First-principles data

1. Ga1 Pt5 [P2/m]: OFR2 volume per atom 14.9 Å^3/atom
2. Ga1 Sc2 Zr1 [P4/mmm]: optB86b-vdW volume per atom 20.8 Å^3/atom
3. InSbSe2Te [Cm]: r²SCAN+D3(BJ) volume per atom 28.1 Å^3/atom
4. AgAuN4Te2 [P-1], +1.5% uniaxial strain along [010]: r²SCAN+D3(BJ)-ATM+SOC volume per atom 26.8 Å^3/atom
5. La1 Pt2 Sc1 Zn1 [I-4m2], under biaxial strain of -1.5% in the (001) plane: HSEsol volume per atom 20.0 Å^3/atom
6. As2 Cr1 Zr1 [P-3m1]: SevenNet-0 (machine-learned potential) volume per atom 18.9 Å^3/atom
7. Br1 Cl1 Cu1 Li4 P1 [Imm2]: PET-OMat-S (machine-learned potential) volume per atom 21.5 Å^3/atom
8. SrNiF6 [R-3m], -3% biaxial strain in the (11-20) plane: GGA-PBEsol volume per atom 11.8 Å^3/atom [experiment: unstrained SrNiF6 (R-3m): volume = 12.02 Å³/atom (diffraction)]
9. ordered Hg0.5Zn0.5Se [R3m]: r²SCAN0 volume per atom 25.7 Å^3/atom
10. cubic perovskite BaNbO3 [Pm-3m]: GGA-PBEsol volume per atom 13.5 Å^3/atom [experiment: volume = 13.18 Å³/atom (diffraction)]
11. ordered Mg0.8Zn0.2Se [I4/m]: HSE06 volume per atom 20.0 Å^3/atom
12. ordered Cd0.4Zn0.6Se [R3m]: GGA-PBEsol volume per atom 24.6 Å^3/atom
13. Ga1 Hf1 V1 [Imma]: r²SCAN+SOC volume per atom 16.4 Å^3/atom
14. Fe2 Ga1 Mn1 [Fm-3m]: HSE06 (remark: not the ground state; doubtful) volume per atom 14.2 Å^3/atom
15. Ag2 Ni3 Y1 [P6/mmm]: r²SCAN+rVV10 volume per atom 15.6 Å^3/atom
16. Ba1 O18 Pb2 V6 [C2]: HSE06 volume per atom 15.4 Å^3/atom